1. LiCuO [F-43m, No. 216]: HSE06 computed band gap 0.40 eV
2. D024 TiPd3: r²SCAN root-mean-square Fermi velocity 3.09 10⁵ m/s
3. Cd(HCO2)(OH) [Pmn2_1, No. 31]: r²SCAN density 3.97 g/cm³, energy above competing phases 96 meV/atom, cohesive energy 4.21 eV/atom
4. Zr2RhCu [Fm-3m, No. 225]: r²SCAN density 8.26 g/cm³, cohesive energy 5.63 eV/atom, states at Fermi level 0.866 per eV per atom
5. RbCaIrH6 [P6_3mc, No. 186]: r²SCAN formation energy -0.56 eV per atom
6. BaPtCl6 [R-3, No. 148]: r²SCAN volume 27.9 Å³ per atom
7. MgNi3Be2 [P4/mmm, No. 123]: r²SCAN volume 10.3 Å³ per atom
8. NbNi3 [Pmmn, No. 59]: r²SCAN formation energy -0.28 eV per atom [observed: formation enthalpy = -127.2 kJ/mol (powder, calorimetry)]